With GGA-PBEsol, we obtain for CsRbMgPb (Ama2) an atomic volume of 44.9 Å3/atom.

With GGA-PBEsol, we obtain for Y2Se3 (P-3m1) an average electron effective mass of 0.38 m0.

With r²SCAN, we obtain for cubic Pt2MnGa (Fm-3m) (constrained to the Ni2MnGa lattice) an electronic density of states near the Fermi level (within about 0.2 eV) of 0.421 states/eV per atom, a mean carrier speed at the Fermi energy of 6.802 10⁵ m/s, a spin polarization around the Fermi energy of -21.76 % and a max. atomic spin moment m_s of 3.701 μ_B.

Experimentally, SrTiO3 (Pm-3m) has a volume of 11.91 Å³/atom (diffraction). With rigid-ion Morse (force field), we obtain for cubic SrTiO3 (Pm-3m) an atomic volume of 12.1 Å3/atom.

Calculations on trigonal GaSnO3 (P-31m) (constrained to the AlSnO3 lattice) with r²SCAN yield an elastic stiffness constant C13 of 91.28 GPa, an elastic stiffness constant C33 of 197.0 GPa, an elastic stiffness constant C44 of 11.46 GPa and a VRH Poisson's ratio of 0.393.

With r²SCAN, we obtain for tetragonal Ta8Ru3Cu5 (P4mm) an elastic stiffness constant C33 of 291.4 GPa, an elastic stiffness constant C44 of 106.7 GPa, a VRH Poisson's ratio of 0.333, a v_L (polycrystal) of 4.870 km/s, a speed of sound (shear waves, polycrystal) of 2.435 km/s and a Debye temperature Θ_D from the average sound velocity of 327.8 K.

With optB88-vdW, we obtain for W10O29 (P2/m) (+3.6% shear strain between [001] and [010]) an electronic density of states near the Fermi level (within about 0.4 eV) of 0.109 states/eV per atom.

Calculations on trigonal PtZrSnSe6 (P312) (constrained to the HfZrSnSe6 lattice) with rev-vdW-DF2 yield a calculated lowest direct band-gap energy E_dir of 0.469 eV.

Calculations on rhombohedral Co2Cu3 (R-3m) with GGA-PBEsol yield a lowest zone-centre optic mode frequency (negative when imaginary) of 74.30 cm-1.

Calculations on kotulskite (PdTe) (P63/mmc) (+1.12% [1-100]/[0001] shear strain) with TASK yield an electronic density of states near the Fermi level (within about 0.2 eV) of 0.484 states/eV per atom and a mean carrier speed at the Fermi energy of 6.126 10⁵ m/s.

Measurements on LiCrS2 (P-3m1) at ambient pressure find an ordered moment of 2.26 μB (for Cr, powder neutron diffraction). With AM05, we obtain for LiCrS2 (C2/m) (at 6 GPa) a max. atomic spin moment m_s of 2.568 μ_B.

When CaC2 (P-1) is measured, the volume is 16.32 Å³/atom (diffraction). With AM05, we obtain for tetragonal CaC2 (I4/mmm) an atomic volume of 15.7 Å3/atom.